Q: What does MACE-MPA-0 (machine-learned potential) give for B2 TiRu [Pm-3m]?
A: The volume is 14.6 Å³ per atom.
When it is measured, the volume is 14.42 Å³/atom (diffraction).

Q: What does r²SCAN+D3(BJ)-ATM give for C₁₂H₄I₄Se₂S₄ [P-1]?
A: The volume is 17.9 Å³ per atom.